Computed values

Compound, Case, measured, Functional, Theoretical band gap [eV]
δ1-MoN, +1.6% biaxial strain parallel to (0001), "unstrained MoN (P63mc): band gap = 0 eV (a metal, no gap)", DFT-LDA, 0.00